{"formula": "Nb1 O6 Sn1 Sr2", "sg": "P4/mmm", "case": "at 2 GPa", "xc": "DFT-PBEsol", "density of states within about 0.2 eV of the Fermi energy [states/eV per atom]": 0.330}
{"formula": "B8 Cr1 Mo1", "sg": "C2/m", "case": "-0.8% uniaxial strain along [010]", "xc": "DFT-PBEsol", "a [Å]": 7.436, "b-axis lattice constant [Å]": 2.866, "cell length c [Å]": 7.410, "density [g/cm3]": 4.983, "mean nearest-neighbor separation [Å]": 1.825, "minimum first-shell distance around B [Å]": 1.738}
{"formula": "O6 Si2 Zr1", "sg": "C222", "case": "+2.4% biaxial strain in the (001) plane, other dimensions held", "xc": "DFT-PBEsol", "E(ε) − E(0) [meV per atom]": 12.68, "half-trace of the in-plane stress tensor (compression negative) [GPa]": 4.942}
{"formula": "Al18 Co5 Ni3", "sg": "Cm", "xc": "DFT-PBE", "largest local magnetic moment (spin contribution) [μB]": 0.000}
{"formula": "1T'-molybdenum(IV) telluride", "case": "-0.5% uniaxial strain along [010]", "xc": "r²SCAN+D3(BJ)", "a [Å]": 6.323, "b-axis lattice constant [Å]": 3.477, "cell length c [Å]": 14.07, "density [g/cm3]": 7.550, "mean nearest-neighbor separation [Å]": 2.732, "minimum first-shell distance around Te [Å]": 2.693, "measured": "MoTe2 (1T' monoclinic, P21/m): a = 6.328, b = 3.475, c = 13.861 Å (single crystal, synchrotron XRD, on the paper's own axes); unstrained MoTe2 (β, monoclinic, P21/m): density = 7.67 g/cm³"}
{"formula": "ordered Cd0.25Zn0.75S", "sg": "P3m1", "case": "+0.8% uniaxial strain along [0001]", "xc": "DFT-PBE", "lowest zone-center optical phonon frequency (negative if imaginary) [cm⁻¹]": 43.22, "mean electronic dielectric constant ε_∞": 5.989}
{"formula": "C1 N2 Nb1 W2", "sg": "P3m1", "xc": "SevenNet-0 (machine-learned potential)", "incompressibility [GPa]": 307}
{"formula": "Co5 Ge3 Ni2 Si1", "sg": "P-6m2", "case": "at 3 GPa", "xc": "DFT-PBEsol", "volume strain ε_V [%]": -1.443}
{"formula": "ordered Hf0.75Ti0.25S0.25Se1.75", "case": "sheet, +2% biaxial strain in its plane", "xc": "DFT-PBEsol", "E(ε) − E(0) [meV per atom]": 7.848, "mean normal membrane stress (tension positive) [N/m]": 1.599}
{"formula": "RuPtNi2Ge4", "sg": "Pm", "case": "+1.5% biaxial strain in the (010) plane", "xc": "LAK", "density of states within about 0.2 eV of the Fermi energy [states/eV per atom]": 0.274, "half-trace of the in-plane stress tensor (compression negative) [GPa]": 3.223}
{"formula": "rutile-type silicon(IV) oxide", "case": "at 8 GPa", "xc": "DFT (r2SCAN)", "calculated VBM–CBM gap [eV]": 6.5, "measured": "SiO2 (P42/mnm) at ambient pressure: optical gap = 8.75 eV (single crystal, 290 K, optical absorption threshold)"}
{"formula": "Mg2Cd4ZnSe7", "sg": "R3m", "xc": "PET-MAD-S 1.6 (machine-learned potential)", "formation energy per atom [eV/atom]": -1.0}
{"formula": "Ag1 Cu1 O1", "sg": "Cmme", "xc": "PET-OMAD-S (machine-learned potential)", "remark": "without LO-TO splitting", "maximum zone-center phonon frequency (no LO-TO splitting) [cm⁻¹]": 679}
{"formula": "Ga3 O6 Sc1", "sg": "Cm", "case": "+2% biaxial strain in the (001) plane", "xc": "DFT-PBEsol", "E(ε) − E(0) [meV per atom]": 8.139, "half-trace of the in-plane stress tensor (compression negative) [GPa]": 6.087}
{"formula": "Ge1 O3 Sn1", "sg": "Amm2", "xc": "DFT-PBEsol", "m_e* [m_0]": 0.40}
{"formula": "TiNbSiGe", "sg": "Pmmm", "case": "+3% uniaxial strain along [001]", "xc": "PET-OMat-S (machine-learned potential)", "atomic volume [A^3/atom]": 16}
{"formula": "ordered Al0.5InGa0.5O3", "sg": "R3", "xc": "DFT-PBE", "directionally averaged hole effective mass (harmonic mean) [m_0]": 1.739, "arithmetic mean of the Voigt and Reuss shear moduli [GPa]": 78.72, "Young's modulus (Voigt–Reuss–Hill average) [GPa]": 203.3, "elastic stiffness c11 [GPa]": 320.2, "elastic stiffness c12 [GPa]": 142.9}
{"formula": "Co1 Mo3 Pt2 Si3", "sg": "P3m1", "xc": "PET-OMat-S (machine-learned potential)", "elastic stiffness c44 [GPa]": 38.58}
{"formula": "Mo1 Si6 W2", "sg": "Fmmm", "case": "+1.6% uniaxial strain along [010]", "xc": "DFT-PBE", "atomic volume [A^3/atom]": 14}
{"formula": "Nb1 Re1 S4", "sg": "P-6m2", "xc": "DFT (r2SCAN)", "density of states within about 0.2 eV of the Fermi energy [states/eV per atom]": 0.708}
{"formula": "InGaAlSb3", "sg": "P3m1", "xc": "PET-MAD-S 1.6+D3(BJ) (machine-learned potential)", "atomic volume [A^3/atom]": 31}
{"formula": "Bi1 Cl1 Ga2", "sg": "P-6m2", "xc": "rev-vdW-DF2", "density of states within about 0.2 eV of the Fermi energy [states/eV per atom]": 0.306}
{"formula": "N5 Sc4 Y1", "sg": "R-3m", "case": "+0.5% uniaxial strain along [0001]", "xc": "DFT-PBEsol", "E(ε) − E(0) [meV per atom]": 0.311, "σ (uniaxial, tension positive) [GPa]": 1.885}
{"formula": "Nb1 O4 V1", "sg": "P-6m2", "xc": "TPSS", "density of states within about 0.2 eV of the Fermi energy [states/eV per atom]": 0.517, "spin polarization P close to the Fermi level [%]": -10.01, "largest local magnetic moment (spin contribution) [μB]": 0.646}